Crystal	Symmetry	System	Functional	Remark	Highest phonon wavenumber at q = 0 (without LO–TO splitting) [1/cm]	experiment
monoclinic Bi2SSeTe	No. 11	-	PET-OMat-S+D3(BJ) (machine-learned potential)	without LO-TO splitting	228	-
orthorhombic Cs2GeP2	No. 72	-2.4% (100) biaxial strain	PET-MAD-S 1.6 (machine-learned potential)	without LO-TO splitting	367	-
InP	P63/mmc	at 2 GPa	optB88-vdW	without LO-TO splitting	238	InP (zinc blende, F-43m) at ambient pressure: highest zone-centre phonon 305 cm⁻¹ (single crystal, 300 K, Raman scattering)
cubic Ba2H6Ru	No. 225	-	PBEsol	without LO-TO splitting	1735	-
hexagonal HfN6Nb2Zr3	No. 187	-	HSE06	without LO-TO splitting	670	-
cubic I6LiTl2Y	No. 225	-	WC	without LO-TO splitting	272	-
Ga3Al3B2As8	R3m	-	r2SCAN	without LO-TO splitting	660	-
trigonal CdSnTe2	No. 156	-	r²SCAN+rVV10	without LO-TO splitting	171	-
rhombohedral Ga2LaZn	No. 166	lattice fixed to that of LaAuGa2	PET-OMAD-S (machine-learned potential)	without LO-TO splitting	180	-
orthorhombic Au4Cs2KRbSe4	No. 44	[100] axis strained uniaxially by -1%	r2SCAN	without LO-TO splitting	230	-
hexagonal CSbSc2	No. 194	lattice fixed to that of Ti2CSb	HSE06	without LO-TO splitting	654	-
tetragonal Cu2MoNi	No. 99	-	MACE-MPA-0 (machine-learned potential)	without LO-TO splitting	230	-
Mg2Cu3As	R-3m	-	PBEsol	without LO-TO splitting	292	-
orthorhombic Al2InP3	No. 71	-	r2SCAN	without LO-TO splitting	322	-
tetragonal AlOSc2Ti	No. 123	-	PBEsol	without LO-TO splitting	571	-
Ca3In2Ga	Cmmm	-	PET-MAD-S 1.6 (machine-learned potential)	without LO-TO splitting	196	-